First-principles data

With PBEsol, we obtain for ordered Sn0.5Ge0.5 (space group #166) (-3% (11-20) biaxial strain) a volume per atom of 27.9 A^3/atom.
Calculations on InNTi2 MAX phase (P = 9 GPa) with SevenNet-l3i5 (machine-learned potential) yield a volume per atom of 13.8 A^3/atom.
With rigid-ion Morse (force field), we obtain for cubic O3SrTi (space group #221) (+2.25% uniaxial strain parallel to [111]) a volume per atom of 12.2 A^3/atom. Experiment gives unstrained O3SrTi (Pm-3m) a volume of 11.85 Å³/atom (diffraction).
With MACE-MPA-0 (machine-learned potential), we obtain for NbO6Pb2Sb (space group #123) a volume per atom of 14.8 A^3/atom.
Calculations on Cd4KP3 (space group #166) with PBEsol yield a volume per atom of 23.7 A^3/atom. Measurements on it find a volume of 24.20 Å³/atom (200 K, diffraction).
With BLYP, we obtain for SrSc2PbO6 (space group P4/mmm) (at 3 GPa) a volume per atom of 14.4 A^3/atom.
Calculations on TaSbO5 (space group I4mm) (at 5 GPa) with MACE-MPA-0 (machine-learned potential) yield a volume per atom of 18.2 A^3/atom.
Calculations on HfVO4 (space group Pmc21) with SevenNet-0 (machine-learned potential) yield a volume per atom of 18.8 A^3/atom.